Simulation summary

stishovite (SiO2) by LDA => mean atomic volume 7.7 A^3/atom; vs expt.: volume 7.77 Å³/atom (diffraction)
rhombohedral MgAg (R-3m, no. 166) by PET-MAD-S 1.6 (machine-learned potential) => mean atomic volume 18.8 A^3/atom; vs expt.: MgAg (Pm-3m): volume 16.85 Å³/atom (diffraction)
trigonal Cd2PCl (P3m1, no. 156) by MACE-MPA-0+D3(BJ) (machine-learned potential) => mean atomic volume 27.2 A^3/atom
hexagonal TaNbC2 (P-6m2, no. 187) by PBEsol => mean atomic volume 12.9 A^3/atom
brookite TiO2 (Pbca, no. 61) by PET-MAD-S 1.6 (machine-learned potential) => mean atomic volume 10.7 A^3/atom; vs expt.: volume 10.72 Å³/atom (diffraction)
monoclinic LiGaSeS (Cm, no. 8) by PET-OMAD-S (machine-learned potential) => mean atomic volume 21.2 A^3/atom
tetragonal PtCu2 (I4/mmm, no. 139) by EAM (force field) (remark: doubtful: it relaxed to a cell whose proportions differ from the given one's by over 8%) => mean atomic volume 12.2 A^3/atom
antiperovskite La3InN (Pm-3m) by MACE-MPA-0 (machine-learned potential) => mean atomic volume 26.8 A^3/atom; vs expt.: volume 26.96 Å³/atom (diffraction)
WZ InP by PBE => mean atomic volume 26.4 A^3/atom; vs expt.: InP (F-43m): volume 25.27 Å³/atom (diffraction)
cubic BaSrTi2O6 (Fm-3m, no. 225) by PBEsol => mean atomic volume 12.4 A^3/atom
orthorhombic Hg2ZnTeS2 (Imm2, no. 44) by Stillinger-Weber (force field) => mean atomic volume 26.0 A^3/atom
Sm2O2Te (I4/mmm) by PBEsol => mean atomic volume 19.8 A^3/atom; vs expt.: volume 20.23 Å³/atom (diffraction)
MgZnO2 (P3m1) by PBE => mean atomic volume 12.3 A^3/atom
orthorhombic Pt2GeSi (Pmn21, no. 31) by PBE => mean atomic volume 16.1 A^3/atom
trigonal MgHgZn2S4 (P3m1, no. 156) by PBEsol => mean atomic volume 21.5 A^3/atom
orthorhombic TaNbP2 (Pmm2, no. 25) by r2SCAN => mean atomic volume 15.8 A^3/atom